First-principles data

Task: estimate the DFT-PBEsol result for ordered BaZr0.5Ti0.5O3 (space group Pmm2, #25) ([100] axis strained uniaxially by +0.8%).
Answer: electron effective mass m* 0.77 m0

Q: What does DFT-PBEsol give for O4 Ta1 Y1 (space group P21, #4) (biaxially strained by -1% in the (001) plane)?
A: The electron effective mass m* is 1.46 m0.

Task: estimate the DFT-PBE result for a two-dimensional structure of Bi1 Sb1 Se3.
Answer: electron effective mass m* 0.11 m0

Q: What does DFT-PBEsol give for ordered Ba0.5Sr0.5ZrO3 (space group Pmm2, #25) ([010] axis strained uniaxially by -1%)?
A: The electron effective mass m* is 0.66 m0.

Task: estimate the DFT-r2SCAN result for Al3 As2 Ga3 Sb4 (space group Cm, #8) (-2.4% biaxial strain in (100), no Poisson relaxation).
Answer: electron effective mass m* 0.15 m0

Q: What does DFT-r2SCAN give for Hf2 K1 La1 O6 (space group Fm-3m, #225)?
A: The electron effective mass m* is 3.66 m0.

Q: What does DFT (LDA) give for paraelectric LiNbO3 (space group R-3c) (at 1.5 GPa)?
A: The electron effective mass m* is 0.58 m0.

In the lab, unstrained Te1 Zn1 (F-43m) shows an electron mass of 0.13 m_e.
Q: What does DFT-PBEsol give for Te1 Zn1 (space group P63mc, #186) (+1.5% uniaxial deformation along [11-20], cell otherwise fixed)?
A: The electron effective mass m* is 0.08 m0.

Q: What does DFT-PBEsol give for La3NbO7 (space group Cmcm) (+1.2% uniaxial strain along [100]) (remark: doubtful)?
A: The electron effective mass m* is 1.49 m0.

Q: What does DFT (LDA) give for Si2N2O (space group Cmc21) (-2.4% uniaxial strain along [100])?
A: The electron effective mass m* is 0.48 m0.

Task: estimate the PBEsol+D3(BJ) result for a two-dimensional structure of ordered InSe0.5S0.5.
Answer: electron effective mass m* 0.21 m0

Q: What does DFT-PBEsol give for Ba2 O6 Pb1 Zr1 (space group Fm-3m, #225) (biaxially strained by -1.5% in the (111) plane)?
A: The electron effective mass m* is 0.37 m0.

Task: estimate the GLLB-SC result for Cd1 Pb1 S2 (space group P3m1, #156) (under 3 GPa).
Answer: electron effective mass m* 0.44 m0

Q: What does WC give for ordered Hg0.5Zn0.5S (space group P63mc, #186)?
A: The electron effective mass m* is 0.05 m0.

Q: What does LAK give for GaAl4P5 (space group Imm2) (remark: doubtful)?
A: The electron effective mass m* is 0.36 m0.

Task: estimate the PBEsol+D3(BJ) result for ordered GaP0.4As0.4Sb0.2 (space group Cm, #8).
Answer: electron effective mass m* 0.05 m0

Task: estimate the PBE+D3(BJ) result for Ca1 Cl4 Zn1 (space group P2/m, #10).
Answer: electron effective mass m* 0.46 m0

Task: estimate the WC result for ordered SrHf0.5Ti0.5O3 (space group Amm2, #38) (remark: doubtful).
Answer: electron effective mass m* 1.64 m0

Q: What does DFT (LDA) give for anatase-type ZrO2 (space group I41/amd, #141)?
A: The electron effective mass m* is 0.60 m0.

In experiments on Si3N4 (amorphous), the electron mass is 0.5 m_e (film, approximate value).
Task: estimate the DFT-PBEsol result for α-Si3N4 ([0001] axis strained uniaxially by -0.8%).
Answer: electron effective mass m* 0.68 m0

Task: estimate the DFT-r2SCAN result for Mg1 Nb1 O6 Ta1 (space group P-421m, #113) (biaxially strained by -1.5% in the (100) plane).
Answer: electron effective mass m* 1.66 m0

Q: What does PW91 give for O6 Sc1 Sr2 Ta1 (space group P4/mmm, #123)?
A: The electron effective mass m* is 0.44 m0.

Task: estimate the DFT-PBE result for O5 Sn1 W1 (space group Pm, #6).
Answer: electron effective mass m* 0.47 m0

Task: estimate the optB86b-vdW result for ordered Li3P0.5As0.5 (space group P-6m2, #187) (biaxially strained by +4.5% in the (10-10) plane).
Answer: electron effective mass m* 0.31 m0